wurtzite-derived zinc silicon nitride was studied in PBE, where its hole mass (harmonic mean over directions) equals 1.196 m_e.
Within LDA, Ge5Si [P-3m1] is found to have a volume of 22.1 Å³ per atom.
Ca2Pb3Sn3 [P-4m2] (-0.75% biaxial strain in the (001) plane) was studied in PET-OMAD-S (machine-learned potential), where its energy relative to the unstrained cell equals 0.390 meV/atom and its mean in-plane stress, positive in tension equals -0.339 GPa.
Within PBE, Cs2AuBiI6 [P4/mmm] (same cell size and shape as Cs2AuInI6) (remark: doubtful) is found to have a density of states within about 0.2 eV of the Fermi level of 0.164 states/eV per atom.
Hf5Nb3 [Pm] (under an applied pressure of 5 GPa) was studied in WC, where its calculated band gap equals 0.00 eV.
Within PBE, FeNi3ZnAl3 [P4mm] is found to have a formation energy of -0.49 eV per atom.
Hf2CN [Pmmm] was studied in SevenNet-l3i5 (machine-learned potential), where its energy relative to the Pm order equals -2.149 meV/atom.
L10 AgAu (uniaxial strain ε = -1% along [100]) was studied in r2SCAN, where its calculated band gap equals 0.00 eV.
TaW2ReSe8 [Pmm2] (uniaxial strain ε = -0.8% along [001]) was studied in PBE+D3(BJ) (remark: doubtful), where its largest spin moment on one atom equals 0.240 μB.
zinc-blende CdS [F-43m] (+3% biaxial strain in the (001) plane, other dimensions held) was studied in PBE, where its lowest optical phonon at the zone centre (negative if imaginary) equals 190.0 cm⁻¹.
Within PBE, a freestanding sheet of boron nitride (BN) (+2.4% uniaxial strain along the shortest lattice vector, other dimensions fixed) (remark: without LO-TO splitting) is found to have a highest zone-center phonon of 1297 cm⁻¹.
Within PBE, ordered Zr0.5Ti0.5I4 [P2] (remark: doubtful: it includes the strain energy of another functional's geometry) is found to have a formation energy of -1.03 eV per atom.
Within AM05, marcasite-type ruthenium diphosphide [Pnnm] is found to have a calculated band gap of 0.45 eV. As measured, it has a band gap of 0.8 eV (298 K, handbook value).
defect chalcopyrite CdAl2Te4 [I-4] was studied in PBE0@PBE, where its calculated band gap equals 2.98 eV.
ordered Mg0.4Zn0.6O [R-3m] ([11-20] axis strained by +2%, remaining dimensions unchanged) was studied in PBE, where its hole mass (harmonic mean over directions) equals 1.232 m_e, its energy relative to the unstrained cell equals 3.137 meV/atom and its uniaxial stress, positive in tension equals 5.281 GPa.
Ga4PN3 [P-43m] was studied in PET-MAD-S 1.6 (machine-learned potential) (remark: without LO-TO splitting), where its highest zone-center phonon equals 567 cm⁻¹.
Zr2Al [I4/mcm] (-1% biaxial strain in the (001) plane) was studied in r2SCAN, where its volume equals 20.8 Å³ per atom.
Pb2CaI6 [P3m1] ((0001) in-plane biaxial strain of -0.75%) was studied in LDA, where its electron effective mass equals 0.30 electron masses.
Within PBEsol, ZrPdSi2 [Pmn21] (+2% uniaxial strain along [001]) is found to have a longest distance from Si to its first shell of neighbours of 2.931 Å and a mean transverse strain of -0.537 %.
Within rev-vdW-DF2, SiC [P63/mmc] is found to have a density of 3.933 g/cm³, a mean distance to the nearest neighbour of 2.038 Å, a lattice constant a of 2.868 Å, a lattice constant c of 4.753 Å and a shortest distance from Si to another atom of 2.038 Å. Measurements on SiC (6H, P63mc) find a density of 3.21 g/cm³ (calculated from cell, X-ray).
Ba2SnPbO6 [Fm-3m] (+0.8% biaxial strain in the (110) plane) was studied in PBEsol, where its calculated band gap equals 0.00 eV.
Within SevenNet-l3i5+D3(BJ) (machine-learned potential), Cs2CdZnO3 [Pc] ((100) in-plane biaxial strain of +3%) is found to have a volume of 19.8 Å³ per atom.
Within LDA, ordered Mg0.75Cd0.125Zn0.125Se [Cmmm] is found to have a volume of 19.7 Å³ per atom.
Within PBE, MgTa2O6 [P42/mnm] (remark: doubtful: the k-points may have missed a band edge, or a crossing of bands) is found to have an electron effective mass of 1.33 electron masses.